Simulation summary

formula, space group, system, method, remark, result, experimental value
AlTlCu2Se4, Ama2, -, GGA-PBEsol, -, formation enthalpy -0.37 eV atom⁻¹, -
Hf2SnBa3O9, P4/mmm, pressurized to 1.5 GPa, LDA, -, computed energy gap 2.50 eV, -
Cd3Ru2Y, P6/mmm, pressurized to 20 GPa, SevenNet-0 (machine-learned potential), -, average volume per atom 17.8 Å³ per atom, -
AlCuCo, I4mm, -, HSE, -, density of states within about 0.2 eV of the Fermi energy 0.272 states/eV per atom; mean carrier speed at the Fermi energy 7.334 10⁵ m/s, -
Sn2H2Cl4, P21/c, -, PBEsol+D3(BJ), doubtful, direction-averaged hole mass m_h (harmonic mean) 2.392 m_0, -
Ga4Sc2Hf, Immm, -, GGA-PBEsol, -, volumetric mass density 7.282 g/cm³; average distance from each atom to its closest neighbor 2.631 Å; lattice parameter along the a axis 3.339 Å; length of lattice vector b 4.138 Å; unit cell dimension c 18.06 Å; average Sc-site bond length (7 nearest neighbors) 2.823 Å, -
Pt3Sc2Mg2, R-3m, (0001) in-plane biaxial strain of -3%, TPSS, -, density of states within about 0.2 eV of the Fermi energy 0.507 states/eV per atom, -
CBr2Se4, Pna21, uniaxial [010] strain of -1.5%, HSE06+D3, -, lattice parameter along the a axis 21.40 Å; length of lattice vector b 4.375 Å; unit cell dimension c 8.574 Å; volumetric mass density 4.035 g/cm³; average distance from each atom to its closest neighbor 2.114 Å; shortest C nearest-neighbour distance 1.828 Å, "CBr2Se4 (Pna21): a = 21.169, b = 4.176, c = 8.496 Å (diffraction, on the paper's own axes)"